Simulation summary

VWSi4 [Cmmm], (010) surface, 15.6 Å film; GGA-PBE; work function Φ: 4.4 eV
wurtzite AlAs [P63mc], neutral Al vacancy, 48-atom cell, As-rich; WC (remark: doubtful: it includes the strain energy of another functional's geometry); formation energy: 3.0 eV
In5P3Sb2 [Imm2]; r²SCAN+D3(BJ) (remark: doubtful: it includes the strain energy of another functional's geometry); heat of formation: -0.3 eV/atom
VSSe [P63mc], sheet, 2 layers; PBE+D3(BJ) (remark: doubtful); work function Φ: 5.5 eV
Cd3BeS2Se2 [Cmm2], neutral Cd-on-Be antisite, 32-atom cell, from the pure elements; PET-MAD-S 1.6 (machine-learned potential); formation energy: 0.5 eV
trigonal InAl2N2P [#156]; r²SCAN; density of states N(E) averaged over approximately E_F ± 0.4 eV: 0.057 states/eV per atom
beta-silicon nitride (0001) surface, 4.4 Å thick layer; PBE0@PBE; ionization potential (IP): 7.1 eV
monoclinic TaGaAs (001) surface [#5], 18.0 Å thick layer; DFT-LDA (remark: doubtful: it includes the strain energy of another functional's geometry); surface energy γ: 1.9 J/m²
Li2AgSn [F-43m]; GGA-PBE; heat of formation: -0.4 eV/atom
Sr [Im-3m]; PET-OMat-S (machine-learned potential); cell volume per atom: 54 Å^3/atom; vs experimental value: Sr (Fm-3m): volume = 56.32 Å³/atom (diffraction)
rhombohedral InGaSSe [#160], 2D form, 1L; HSE (remark: doubtful); electron affinity χ: 3.6 eV
trigonal WSSe [#164], 2D form, 1L; PBE+D3(BJ); calculated lowest direct band-gap energy E_dir: 1.818 eV; vs experimental value: WSSe (alloy, P63/mmc): optical gap = 1.77 eV (1 layer, micro-photoluminescence peak)
HfZrCN [R3m], (11-20) surface, 9.7 Å film; GGA-PBEsol; work function Φ: 3.3 eV
orthorhombic Ni2GeSi [#25]; MACE-MPA-0 (machine-learned potential); lowest optical phonon frequency at Γ (imaginary shown as negative): 117.2 cm-1
monoclinic GaAl2BN4 [#6], neutral B vacancy (V_B), supercell of 32 atoms; rev-vdW-DF2; total spin magnetic moment of the cell: 0.999 μB; largest on-site spin moment: 0.214 μB
FeSc2S4 [Fd-3m]; GGA-PBEsol (remark: doubtful: it includes the strain energy of another functional's geometry); heat of formation: -1.4 eV/atom
1T-tin diselenide, 2D form, 3 layers thick; PET-OMat-S+D3(BJ) (machine-learned potential); cleaving energy: 0.4 J/m²
monoclinic TaNbO5 [#12]; MACE-MPA-0+D3(BJ) (machine-learned potential); cell volume per atom: 14 Å^3/atom
hexagonal ZrTi5 [#187], vanadium substitutional on Zr, substituted fraction x = 1/4; GGA-PBEsol; cell length a: 2.922 Å; lattice constant c: 14.03 Å; doped-site bond distance d_avg, averaged over the 12 nearest neighbours: 2.936 Å; relative change in mean atomic volume: -2.154 %
Sc3BIn [R-3m], N substituting for B, 1 in 7; GGA-PBE (remark: doubtful); density of states N(E) averaged over approximately E_F ± 0.4 eV: 0.714 states/eV per atom
orthorhombic lanthanum gallate (001) surface [#62], 8.3 Å thick layer; PBE+D3; calculated lowest direct band-gap energy E_dir: 2.676 eV; vs experimental value: bulk LaGaO3 (orthorhombic perovskite, Pnma): band gap = 4.4 eV
Ta2WReS8 [Pmm2], neutral Ta vacancy (site 2 of 2), 24-atom cell; PBE+D3(BJ); density of states N(E) averaged over approximately E_F ± 0.4 eV: 0.535 states/eV per atom
rock-salt lead telluride (001) surface [#225], 12.9 Å thick layer; rev-vdW-DF2 (remark: doubtful: it includes the strain energy of another functional's geometry); surface energy γ: 0.3 J/m²
hexagonal Ta3CN2 [#187], neutral H interstitial defect (H_i), supercell of 24 atoms; revPBE; density of states N(E) averaged over approximately E_F ± 0.4 eV: 0.328 states/eV per atom
orthorhombic lead iodide (PbI2) [#64], 2D form, 1L; rev-vdW-DF2; harmonic average of the effective mass of holes over crystal directions: 1.179 mₑ
scheelite lanthanum niobate (001) surface, 11.7 Å thick layer; MACE-MPA-0 (machine-learned potential); surface energy γ: 0.7 J/m²
monoclinic ScAl7N8 [#8], Hg substitutional on Al (Hg_Al) (site 3 of 5), x_Hg = 7.14%; GGA-PBEsol; total spin magnetic moment of the cell: 1 μB; largest on-site spin moment: 0.188 μB
Ga4AlP4As [R3m]; SevenNet-l3i5 (machine-learned potential); cell volume per atom: 21 Å^3/atom
trigonal WMoN2 (11-20) surface [#156], 7.3 Å thick layer; GGA-PBEsol; surface energy γ: 1.6 J/m²
rhombohedral Sc2ZnGeO6 [#146], F substitutional on O (F_O) (4-fold site), x_F = 4.17%; GGA-PBE; total spin magnetic moment of the cell: 1 μB; largest on-site spin moment: 0.135 μB
thiospinel nickel cobalt sulfide; GGA-PBEsol; cell volume per atom: 14 Å^3/atom
α-molybdenum disilicide; DFT-LDA; density of states N(E) averaged over approximately E_F ± 0.4 eV: 0.132 states/eV per atom